Computed values

| formula | space group | case | method | remark | ω_max(Γ) [cm-1] | experiment |
|---|---|---|---|---|---|---|
| wurtzite AlP | P63mc | - | PBEsol | without LO-TO splitting | 433 | - |
| In2TeSe | - | 2D form, biaxial strain ε∥ = +0.75% | r²SCAN | without LO-TO splitting | 209 | - |
| MoS2 | - | 2D form | PET-MAD-S 1.6 (machine-learned potential) | without LO-TO splitting | 434 | - |
| GaS | - | 2D form, biaxial strain ε∥ = +1.2% | WC | without LO-TO splitting | 357 | - |
| Nb2Ti2HfN5 | R3m | - | MACE-MPA-0 (machine-learned potential) | without LO-TO splitting | 544 | - |
| SnP | I4mm | - | PET-MAD-S 1.6 (machine-learned potential) | without LO-TO splitting | 271 | - |
| Mg3Sb2P4 | P-43m | biaxially strained by +3.6% in the (001) plane | PBE | without LO-TO splitting | 330 | - |
| cubic perovskite SnPbO3 | - | pressure: 6 GPa | SevenNet-l3i5 (machine-learned potential) | without LO-TO splitting | 683 | - |
| Al2CS | R3m | under uniaxial strain of +2% in the [11-20] direction, other dimensions fixed | PBE | without LO-TO splitting | 712 | - |
| Ta2O5 | Cmmm | uniaxial strain ε = -1.6% along [001] | PBE | without LO-TO splitting | 833 | - |
| hexagonal GaTe | P63/mmc | - | LDA | without LO-TO splitting | 293 | GaTe (P63/mmc): highest zone-centre phonon = 287.3 cm⁻¹ (film, 9 nm, Raman) |
| BaGeSi3O9 | P-6c2 | - | MACE-MPA-0 (machine-learned potential) | without LO-TO splitting | 1063 | - |
| Ga5CuSe8 | F-43m | lattice parameters set to CuAl5Se8 values | r²SCAN | without LO-TO splitting | 263 | - |
| Ti6CN5 | P-3m1 | - | PET-MAD-S 1.6 (machine-learned potential) | without LO-TO splitting | 625 | - |
| Ti2SiGe | C2/m | biaxially strained by +2% in the (001) plane | PBEsol | without LO-TO splitting | 333 | - |
| GeSi5N8 | Pm | biaxially strained by -1.2% in the (100) plane | PBEsol | without LO-TO splitting | 1052 | - |